AsGaIn₃N₃ (space group Cm) by DFT-PBEsol → mean interatomic distance between indium and its 2 nearest neighbouring atoms 2.176 Å, mean interatomic distance between gallium and its 2 nearest neighbouring atoms 2.039 Å
Al₂AsIn₂PSb₂ (space group Pm) by revPBE+D3(BJ) → maximum phonon frequency at Γ (simulation cell) 369.2 cm⁻¹
ordered In₀.₅Ga₀.₅Se (space group P3̄m1), 2D slab, thickness of 2 layers by PBE+D3(BJ) → electron affinity 4.38 eV
ordered AuZn₀.₅Cd₀.₅ (space group P2/m) by WC → N(E) within ~0.4 eV of E_F 0.295 states/eV per atom
HgMn₂Sn (space group Pmmm) by DFT (LDA) → N(E) within ~0.4 eV of E_F 0.731 states/eV per atom, highest spin moment of any atom 3.538 μ_B
ordered Zr₀.₇₅Ti₀.₂₅N (space group Pm3̄m), neutral Zr vacancy defect, cell size N_atoms = 32 by DFT-PBE → N(E) within ~0.4 eV of E_F 0.385 states/eV per atom
ordered Si₀.₅Ge₂.₅N₄ (space group Pm), neutral H interstitial, 28-atom simulation cell, with respect to the elemental phases by DFT (LDA) (remark: doubtful: the cell, or its vacuum, may be too small for this result) → energy of formation 2.01 eV
α-GeSe (space group Pnma), neutral Ge interstitial, 32-atom cell, Se-rich by DFT (LDA) (remark: doubtful: it includes the strain energy of another functional's geometry) → energy of formation 1.45 eV
Ge₂Pt₃Zn₃ (space group Pm), In-on-Zn substitution (next to 5 Pt and 1 Zn), on 1 of 12 sublattice sites by DFT-r2SCAN (remark: doubtful: it includes the strain energy of another functional's geometry) → substitution energy E_sub -0.28 eV
Ba₂O₆SnZr (space group Fm3̄m), neutral Sn-on-Zr antisite, 40-atom simulation cell, with respect to the elemental phases by DFT-r2SCAN → energy of formation 5.88 eV
rubidium hexafluorosilicate (Rb₂SiF₆) (space group Fm3̄m), (110) surface, 9.2 Å thin film by DFT-r2SCAN → mean nearest-neighbour (NN) spacing 1.968 Å, shortest interatomic distance 1.680 Å
high-pressure rhombohedral ClKO₃ by DFT-r2SCAN → a 5.750 Å, density 2.558 g/cm³, mean nearest-neighbour (NN) spacing 1.769 Å, shortest interatomic distance 1.494 Å [expt.: ClKO3 (monoclinic, P21/m): density 2.338 g/cm³ (293 K)]
S₄TaW (space group P3̄m1), neutral W vacancy defect, cell size N_atoms = 36 by LAK → N(E) within ~0.4 eV of E_F 0.328 states/eV per atom
ordered ZnS₀.₅Se₀.₅ (010) surface (space group Pmc2₁), 6.8 Å thin film by DFT-PBE → mean nearest-neighbour (NN) spacing 2.368 Å, distance between the top and bottom atomic planes of the slab 4.985 Å, shortest interatomic distance 2.334 Å
potassium iodide (KI) (space group Immm), with -2.25% equibiaxial strain applied parallel to (110) by DFT-PBEsol → a 4.849 Å, b 5.055 Å, lattice parameter c 6.857 Å
BaCClNS (010) surface (space group P2₁/m), 7.0 Å thin film by DFT-r2SCAN → mean nearest-neighbour (NN) spacing 1.969 Å, distance between the top and bottom atomic planes of the slab 5.254 Å, shortest interatomic distance 1.177 Å
AlGa₂InO₆ (space group R3), Ge-on-Al substitution, on 1 of 4 sublattice sites by DFT-r2SCAN → substitution energy E_sub 5.72 eV
thorium (Th) (space group Fm3̄m) by DFT (LDA) → N(E) within ~0.4 eV of E_F 1.493 states/eV per atom
Cu₂PdZr (space group P4/mmm) by DFT-PBE → N(E) within ~0.4 eV of E_F 0.782 states/eV per atom
PtS2 (space group P-3m1), sheet, 2 layers by DFT-HSE06 → computed bandgap 1.46 eV [expt.: PtS2 (P-3m1): optical gap 1.6 eV (nanostructure, 1 layer)]
sodium germanate (Na₂GeO₃) (space group Cm), Al-on-Ge substitution, on 1 of 6 sublattice sites by DFT-PBEsol → a 6.286 Å, b 10.78 Å, lattice parameter c 4.934 Å, average bond length at the dopant site (4 nearest neighbors) 1.765 Å, relative change in volume per atom 0.142 %
Al₂GaN₄Sc (space group Pm), Cd-on-Ga substitution, on 1 of 4 sublattice sites by LDA+U → net spin magnetic moment per cell 0.998 μ_B, highest spin moment of any atom 0.111 μ_B
InN₆Sc₅ (space group P3̄m1), neutral Sc vacancy defect (site 3 of 3), cell size N_atoms = 48 by DFT (LDA) (remark: doubtful: the moment doesn't fit the electron count, so bands are partly filled on this k-mesh) → net spin magnetic moment per cell 0.875 μ_B, highest spin moment of any atom 0.134 μ_B
Al₅As₂InP₄ (space group Cm) by MACE-MPA-0 (machine-learned potential) → volume per atom 22.4 Å3/atom
BrCl₈Cs₃Mg₃ (space group Cm) by SevenNet-0 (machine-learned potential) → isotropic aggregate V_S 1.669 km/s, θ_D^el 180.0 K
BrILa₂N₂, 2D slab by DFT-PBEsol → computed bandgap 0.63 eV
FeCo2Ni3 (space group C2/m), (100) surface, 6.0 Å film by DFT-PBEsol → N(E) within ~0.2 eV of E_F 1.177 states/eV per atom, spin polarization P close to the Fermi level -75.28 %, highest spin moment of any atom 2.813 μ_B
ordered Al₀.₅Ga₀.₅N (112̄0) surface (space group P3m1), 7.9 Å thin film by HSE06@PBE → electron affinity 3.28 eV
Se₂TaTe₂W (space group P3m1), Bi-on-Se substitution (next to 3 W), on 1 of 8 sublattice sites by optB88-vdW → substitution energy E_sub 2.19 eV
ordered CdSe₀.₂₅Te₀.₇₅ (space group Cm) by DFT-PBE → conduction-band effective mass 0.05 m_e
CoFeNi (space group Imm2) by DFT-PBE → N(E) within ~0.2 eV of E_F 1.107 states/eV per atom, mean magnitude of the group velocity on the Fermi surface 2.477 10⁵ m/s, spin polarization P close to the Fermi level -69.31 %, highest spin moment of any atom 2.506 μ_B
HfO₈Si₂Ti (space group I4̄m2), neutral Hf-on-Si antisite (site 2 of 2), 36-atom simulation cell, with respect to the elemental phases by DFT-PBE (remark: doubtful) → energy of formation 1.53 eV